We ran HSE06+D3(BJ) on Mg<sub>Pt</sub> in sudovikovite (platinum diselenide) (11.1% Mg doping) and found that its density of states within about 0.4 eV of the Fermi level is 0.190 states/eV per atom.

When RhCu<sub>4</sub>Zn<sub>5</sub> (110) (space group No. 123) (6.3 Å thick) is calculated with r2SCAN+SOC (remark: doubtful: it includes the strain energy of another functional's geometry), the surface energy is 1.40 J/m².

We ran SCAN+rVV10 on the (010) surface of TaVWSi6 (space group Fmm2) (15.8 Å film) and found that its work function is 4.37 eV.

When In<sub>Mg</sub> (next to 3 Se and 1 Te) in Mg<sub>2</sub>Cd<sub>4</sub>Se<sub>3</sub>Te<sub>3</sub> (space group No. 8) (substituted fraction x = 1/6) is calculated with DFT (LDA) (remark: doubtful: it includes the strain energy of another functional's geometry), the substitution energy is 1.95 eV.

When NaLiBe<sub>2</sub>As<sub>2</sub> (11-20) (space group No. 164) (5.7 Å thick) is calculated with DFT (r2SCAN), the electron affinity is 3.19 eV.

We ran DFT (r2SCAN) on Ag substituting for Ir (site 1 of 3) in Y2Ir4CoSi3 (space group P-4m2) (1 in 16) and found that its density of states within about 0.4 eV of the Fermi level is 0.488 states/eV per atom, its spin polarisation near the Fermi level is -0.17 %, its net spin moment of the cell is 7.887 μB and its largest spin moment on one atom is 2.025 μB.

We ran BEEF-vdW on the (100) surface of LaZnRhGe2 (space group I-4m2) (4.2 Å film) and found that its work function is 3.85 eV.

We ran vdW-DF3-opt1 on a neutral Sb vacancy in La2Pt2SbP (space group P3m1) (24-atom cell) and found that its density of states within about 0.4 eV of the Fermi level is 0.484 states/eV per atom.

We ran hybrid DFT (HSE06) on Sn<sub>i</sub><sup>×</sup> in Y<sub>5</sub>SnTe<sub>4</sub> (space group No. 87) (30-atom supercell, elemental reference states) (remark: doubtful: it includes the strain energy of another functional's geometry) and found that its formation energy is 3.15 eV.

We ran hybrid DFT (HSE06) on Rb<sub>2</sub>TcBr<sub>2</sub>I<sub>4</sub> (110) (space group No. 12) (12.3 Å thick) (remark: doubtful: it includes the strain energy of another functional's geometry) and found that its surface energy is 0.04 J/m².

We ran DFT (r2SCAN) on Ga<sub>W</sub> in hP12-tungsten diboride (space group No. 194) (substituted fraction x = 1/16) and found that its substitution energy is 3.12 eV.

We ran hybrid DFT (HSE06) on Ag substituting for Rh (next to 8 Pt and 4 Rh) in Rh3Pt4Pd (space group C2/m) (1 in 12) and found that its substitution energy is 0.32 eV.

When TlScGeBr6 (space group P312) is calculated with DFT-PBEsol, the lowest optical phonon at the zone centre (negative if imaginary) is 18.97 cm⁻¹.

We ran DFT (LDA) on Hf<sub>Y</sub> in YNi<sub>5</sub>B<sub>2</sub> (space group No. 71) (substituted fraction x = 1/4) (remark: doubtful: it includes the strain energy of another functional's geometry) and found that its substitution energy is -0.03 eV.

We ran TM on As<sub>S</sub> (site 3 of 3) in Sn<sub>4</sub>S<sub>3</sub>Se<sub>3</sub>Te<sub>2</sub> (space group No. 6) (substituted fraction x = 1/6) and found that its density of states within about 0.4 eV of the Fermi level is 0.226 states/eV per atom.

When Sr<sub>2</sub>CuCrO<sub>3</sub>S (100) (space group No. 129) (9.7 Å thick) is calculated with sX-LDA, the ionization energy is 4.18 eV.

We ran r2SCAN+SOC on Cd<sub>Si</sub> (site 2 of 4) in silica (space group No. 1) (substituted fraction x = 1/8) and found that its net spin moment of the cell is 1.999 μB, its largest spin moment on one atom is 0.633 μB and its largest orbital moment on one atom, in size is 0.010 μB.

When the (010) surface of Si (space group P21/m) (3.8 Å film, hydrogen-capped) is calculated with DFT-PBEsol, the ionization energy is 5.57 eV.

We ran MS1 on V<sub>Ca</sub><sup>×</sup> in SrCaBi<sub>6</sub> (space group No. 123) (supercell size: 32 atoms) (remark: doubtful) and found that its density of states within about 0.4 eV of the Fermi level is 0.512 states/eV per atom.

We ran DFT (r2SCAN) on Mg<sub>2</sub>Hf<sub>2</sub>Pt<sub>4</sub>Sb<sub>3</sub>As (space group No. 5) and found that its volume is 20.7 Å³ per atom.

We ran HISS+SOC on SrCu<sub>2</sub>Se<sub>2</sub> (space group No. 164) and found that its calculated smallest direct gap is 2.080 eV.

When Ta substituting for Cu in TiCu2Al (space group Fm-3m) (1 in 16) is calculated with hybrid DFT (HSE06) (remark: doubtful: it includes the strain energy of another functional's geometry), the substitution energy is 1.37 eV.

When Se<sub>S</sub> in 1T-hafnium disulfide (space group No. 164) (substituted fraction x = 1/18) is calculated with r2SCAN+D3(BJ), the calculated widest gap near the Fermi level is 1.354 eV and the calculated gap between filled and empty levels is 1.354 eV. In experiments on undoped HfS2 (1T, CdI2-type, P-3m1), the band gap is 1.99 eV (300 K, optical absorption).

We ran WC on Ag<sub>Sr</sub> in SrCa<sub>3</sub>O<sub>4</sub> (space group No. 221) (substituted fraction x = 1/4) and found that its net spin moment of the cell is 1 μB and its largest spin moment on one atom is 0.337 μB.

We ran optB88-vdW on IrRhZnAl (space group F-43m) and found that its calculated band gap is 0.00 eV.

We ran DFT-PBEsol on Ga<sub>2</sub>Al<sub>3</sub>P<sub>4</sub>As (space group No. 44) and found that its longitudinal speed of sound in a polycrystal is 6.589 km/s, its transverse speed of sound in a polycrystal is 3.741 km/s and its elastic Debye temperature is 450.4 K.

When YCo<sub>2</sub>Zn<sub>10</sub> (space group No. 12) is calculated with r2SCAN+rVV10, the density of states within about 0.4 eV of the Fermi level is 0.360 states/eV per atom, the spin polarisation near the Fermi level is -0.99 % and the largest spin moment on one atom is 1.549 μB.

We ran DFT (r2SCAN) on WMo2Ge4Si2 (space group Fmm2) and found that its lattice constant a is 4.648 Å, its lattice constant b is 8.062 Å and its lattice constant c is 13.93 Å.

We ran DFT-PBEsol on Mg<sub>2</sub>YIn<sub>3</sub> (space group No. 65) and found that its bulk modulus is 56 GPa.

When Pt substituting for Al (site 2 of 2) in D022 TiAl3 (space group I4/mmm) (1 in 27) is calculated with vdW-DF3-opt1 (remark: doubtful: it includes the strain energy of another functional's geometry), the substitution energy is -0.79 eV.

When Ti<sub>2</sub>Cu<sub>2</sub>Al<sub>11</sub>Ga (space group No. 12) (intermediate pair) is calculated with CHGNet 0.3.0 (machine-learned potential) (remark: doubtful: the cells may differ in a second way, such as a distortion that only some of them made, so their differences needn't come from the stated change), the interaction energy of the pair (negative for attraction) is -0.009 eV.

When a neutral Sb vacancy (site 1 of 4) in GaAl3Sb4 (space group P3m1) (32-atom cell) is calculated with vdW-DF2 (remark: doubtful: the moment doesn't fit the electron count, so bands are partly filled on this k-mesh), the net spin moment of the cell is 0.668 μB and the largest spin moment on one atom is 0.041 μB.